First-principles data

RbI3 (rubidium triiodide) in Pnma, orthorhombic, (010) surface, 13.1 Å slab by mBEEF => ionization energy 6.4 eV
In2TeSe, 2D form by DFT-PBEsol (remark: doubtful) => ionization energy 5.6 eV
W2STe3 in Pm, monoclinic, 2D form, 1-layer by r2SCAN+D3(BJ) (remark: doubtful) => ionization energy 4.9 eV
Ge2Si3(001) slab in C2/c, monoclinic, H-terminated 9.3 Å slab by DFT-PBEsol => ionization energy 4.8 eV
CdZnSSe(010) slab in Pm, monoclinic, 6.0 Å slab by hybrid DFT (HSE06) => ionization energy 6.6 eV
2H-tungsten disulfide, 2D form, number of layers: 3 by r2SCAN+D3(BJ) => ionization energy 5.3 eV [observed: WS2 (R3m): ionisation energy 5.74 eV (film, 1 layer)]
InGaBi2 in I-42d, (110) surface, 6.9 Å film by hybrid DFT (HSE06) => ionization energy 4.4 eV
CsH (cesium hydride) in P63/mmc, hexagonal, (10-10) surface, 11.2 Å slab by DFT-PBEsol => ionization energy 2.1 eV
Ca2AlGeAs(010) slab in P21/m, monoclinic, 16.9 Å slab by DFT (r2SCAN) => ionization energy 3.8 eV
Zn2SnGeAs4 in I-4, (100) surface, 5.7 Å film by DFT (r2SCAN) => ionization energy 5.1 eV
HfSTe, Sn on the Hf site (12-fold site) in a sheet, 1/12 substitution by HISS (remark: doubtful) => ionization energy 5.5 eV
Ba2OHI, slab model of the (100) surface, film thickness ~12 Å, plane indexed on the ordered lattice, Pb replacing the outermost Ba atoms by TASK => ionization energy 4.8 eV
Rb2PdF3Br in Amm2, (110) surface, 9.0 Å film by vdW-DF-C09 (remark: doubtful: the cells may differ in a second way, such as a distortion that only some of them made, so their differences needn't come from the stated change) => ionization energy 4.6 eV
MgCdHgS3(010) slab in Imm2, orthorhombic, 8.2 Å slab by DFT-PBEsol => ionization energy 5.9 eV
BaAl2Te4(100) slab in P4/nbm, tetragonal, 4.2 Å slab by DFT (r2SCAN) => ionization energy 5.5 eV
LaSbP2(010) slab in Cm, monoclinic, 4.0 Å slab by DFT (r2SCAN) => ionization energy 5.5 eV
Sb2AsSe2 in C2/m, monoclinic, 2D form, number of layers: 2 by HSE06+D3 => ionization energy 4.6 eV
In5Cl3I2(100) slab in C2/m, monoclinic, 19.0 Å slab by DFT-PBEsol => ionization energy 5.0 eV
Y2Se3 (yttrium(III) selenide) in Fddd, orthorhombic, (001) surface, 6.0 Å slab by DFT (r2SCAN) => ionization energy 5.2 eV
GeS in P63mc, sheet, 2 layers by DFT (LDA) (remark: doubtful) => ionization energy 5.9 eV [observed: GeS (orthorhombic layered, Pnma): ionisation energy 5.74 eV (XPS)]
In2GeTe(110) slab in I-42d, tetragonal, 4.5 Å slab by DFT-PBEsol => ionization energy 5.0 eV
MgHgTe2(11-20) slab in P3m1, trigonal, 6.9 Å slab by SCAN => ionization energy 5.6 eV
Ag2HgSiSe3Te(010) slab in Cm, monoclinic, 12.5 Å slab by r2SCAN+SOC => ionization energy 5.7 eV
B3N2P(100) slab in I-4m2, tetragonal, 6.9 Å slab by rev-vdW-DF2 => ionization energy 4.8 eV
InAt3 in C2/m, monoclinic, 2D form, 1-layer by r2SCAN+D3(BJ) => ionization energy 6.0 eV
PtGaS(100) slab in P21, monoclinic, 11.0 Å slab by HISS => ionization energy 5.6 eV
CaAgF3(11-20) slab in R3c, rhombohedral, 5.9 Å slab by HISS => ionization energy 7.6 eV
NbSe2Cl2 in P-1, sheet, 1 layer by DFT (LDA) => ionization energy 5.5 eV
SrSiO3 (strontium metasilicate) in Pna21, orthorhombic, (010) surface, 22.5 Å slab by optB86b-vdW => ionization energy 5.6 eV
MgSeO3 in Pnma, (100) surface, 8.8 Å film by TASK => ionization energy 6.8 eV
SrO2 (strontium peroxide) in Cmcm, orthorhombic, (100) surface, 5.2 Å slab by hybrid DFT (HSE06) => ionization energy 5.0 eV
Cs4RuO4(010) slab in C2/m, monoclinic, 6.6 Å slab by hybrid DFT (HSE06) => ionization energy 1.7 eV